{"formula": "SnCd4S5", "sg": "I4/mmm", "xc": "MACE-MPA-0 (machine-learned potential)", "frequency of the lowest Γ-point optical mode (negative values denote imaginary frequencies) [1/cm]": 37.95}
{"formula": "Al3Cu3Ir", "sg": "R3m", "xc": "vdW-DF", "theoretical electronic band gap [eV]": 0.00}
{"formula": "CoFeY2Ge4", "sg": "C2", "case": "+0.75% equibiaxial strain in (001)", "xc": "HISS", "theoretical electronic band gap [eV]": 0.00}
{"formula": "CuCo2Ca2O5", "sg": "Amm2", "xc": "DFT-LDA", "maximum local spin moment [μB]": 1.751}
{"formula": "Pd4RuFe5", "sg": "Cmmm", "xc": "v2-sregTM", "theoretical electronic band gap [eV]": 0.00}
{"formula": "MoLaO4", "sg": "C2/c", "xc": "DFT (PBEsol)", "heat of formation [eV/atom]": -2.73}
{"formula": "Ti2V2SiGe", "sg": "I4mm", "xc": "PBEsol+DMFT", "largest screened d-shell local moment in the paramagnetic phase [μB]": 0.202, "max. d-shell μ_inst [μB]": 1.844, "quasiparticle mass enhancement": 1.229}
{"formula": "Al3Ni2Nb", "sg": "P4/mmm", "xc": "r2SCAN meta-GGA", "C33 [GPa]": 220.6, "C44 [GPa]": 129.0, "Hill-averaged Poisson ratio": 0.282, "isotropic aggregate VP [km/s]": 6.850, "S-wave velocity of the polycrystalline material [km/s]": 3.771, "Debye temperature from elastic wave velocities [K]": 528.3}
{"formula": "AlInS2", "sg": "I-42d", "xc": "r2SCAN meta-GGA", "theoretical electronic band gap [eV]": 1.91}
{"formula": "Mn2NiCo", "sg": "P-6m2", "case": "lattice parameters set to CoNiPt2 values", "xc": "HSE06 hybrid DFT", "magnetic moment [μ_B/atom]": 2.69}
{"formula": "beta-gallium selenide", "xc": "SCAN0", "theoretical direct band gap [eV]": 2.793, "experimental value": "smallest direct gap = 1.97 eV (powder, diffuse reflectance)"}
{"formula": "Ag2Pt9Cr", "sg": "P4/mmm", "xc": "HISS", "electronic density of states near the Fermi level (within about 0.4 eV) [states/eV per atom]": 0.503, "electron spin polarization in an energy window around EF [%]": 3.99, "maximum local spin moment [μB]": 3.292}
{"formula": "TaW5", "sg": "P4/mmm", "case": "-2% equibiaxial strain in (001)", "xc": "PET-OMAD-S (machine-learned potential)", "strain energy [meV/atom]": 17.20, "average in-plane normal stress (+ tensile, − compressive) [GPa]": -8.900}
{"formula": "Pt2Ti4Si3Ge", "sg": "Amm2", "xc": "HSEsol", "electronic density of states near the Fermi level (within about 0.2 eV) [states/eV per atom]": 0.359}
{"formula": "BaAgAsO4", "sg": "P-42c", "xc": "DFT (PBEsol)", "heat of formation [eV/atom]": -1.55}
{"formula": "Co7V3", "sg": "C2/m", "case": "(100) biaxial strain, ε∥ = +1%, ε⊥ = 0", "xc": "MEAM (force field)", "strain energy [meV/atom]": 2.788, "average in-plane normal stress (+ tensile, − compressive) [GPa]": 3.887}
{"formula": "Al3Co2Cu", "sg": "I4/mmm", "xc": "DFT-LDA", "theoretical electronic band gap [eV]": 0.00}
{"formula": "Pt8SeS7", "sg": "P1", "case": "+1.6% [010] uniaxial strain", "xc": "r2SCAN meta-GGA", "strain energy [meV/atom]": 1.902, "uniaxial tensile stress (negative in compression) [GPa]": 2.217}
{"formula": "RuNi2Pt2Pd", "sg": "P4/mmm", "case": "-2% biaxial strain in the (001) plane", "xc": "DFT (PBEsol)", "average volume per atom [Å³ per atom]": 13.0}
{"formula": "MnCo2Ga3", "sg": "P4/mmm", "xc": "DFT (PBEsol)", "heat of formation [eV/atom]": -0.26}
{"formula": "Pb3SnCo8Mn4", "sg": "Pm-3m", "case": "uniaxially strained by +1.6% along [001], zero transverse strain", "xc": "PBEsol+DMFT", "largest screened d-shell local moment in the paramagnetic phase [μB]": 3.655, "max. d-shell μ_inst [μB]": 3.783}
{"formula": "wolframite nickel tungstate", "case": "AFM ↑↑↓↓", "xc": "DFT-LDA", "magnetic moment [μ_B/atom]": 0.00}
{"formula": "TaLaMg2O6", "sg": "R-3", "case": "+2% [11-20] uniaxial strain", "xc": "DD-RSH-CAM", "theoretical electronic band gap [eV]": 6.96}
{"formula": "Mg2PbCl6", "sg": "P-31m", "xc": "HSE12s", "strong-absorption onset (α = 10 μm⁻¹) [eV]": 5.333, "optical reflectivity at a wavelength of 589 nm [%]": 9.283, "refractive index at 589 nm": 1.876, "Im(ñ) at 589 nm": 0.000, "refractive index at 193 nm": 2.500, "Im(ñ) at 193 nm": 0.850}
{"formula": "In2Ru3B2", "sg": "Cmmm", "xc": "PET-MAD-S 1.6 (machine-learned potential)", "heat of formation [eV/atom]": -0.09}
{"formula": "BaCsI3", "sg": "Cmcm", "xc": "evGW@r2SCAN", "theoretical direct band gap [eV]": 6.695}
{"formula": "HfZr3Co4Pd4In4", "sg": "P-43m", "case": "on the lattice of HfZr3Co4Ni4In4", "xc": "r2SCAN meta-GGA", "theoretical electronic band gap [eV]": 0.00}
{"formula": "H6InGaN2F6", "sg": "Cm", "case": "-2% equibiaxial strain in (001)", "xc": "DFT (PBEsol)", "theoretical direct band gap [eV]": 4.835}
{"formula": "V2Au3Zn", "sg": "P4/mmm", "xc": "SOGGA11", "remark": "not the ground state; doubtful", "electronic density of states near the Fermi level (within about 0.2 eV) [states/eV per atom]": 0.971}
{"formula": "Ti3NbO8", "sg": "Cmmm", "xc": "DFT-LDA", "average volume per atom [Å³ per atom]": 9.1}
{"formula": "Zr2GeSiO8", "sg": "I-4", "xc": "r2SCAN meta-GGA", "unit-cell parameter a [Å]": 4.812, "unit cell dimension c [Å]": 10.56, "ρ [g/cm^3]": 5.583, "average nearest-neighbor distance [Å]": 1.785}
{"formula": "strontium metaniobate", "sg": "P-31m", "case": "(0001) biaxial strain, ε∥ = -2.4%, ε⊥ = 0", "xc": "HSE06+BSE", "EB of the lowest-lying direct exciton [eV]": 0.927, "photon energy of the first optically allowed exciton resonance [eV]": 4.543, "BSE refractive index at 589 nm": 2.201}